Simulation summary

With r²SCAN, we obtain for Ir₇Si (P4/mmm, #123) an atomic volume of 14.0 A^3/atom. Measurements on MgWO4 (P2/c) find a volume of 11.00 Å³/atom (diffraction). With r2SCANh, we obtain for monoclinic MgWO₄ an atomic volume of 10.8 A^3/atom.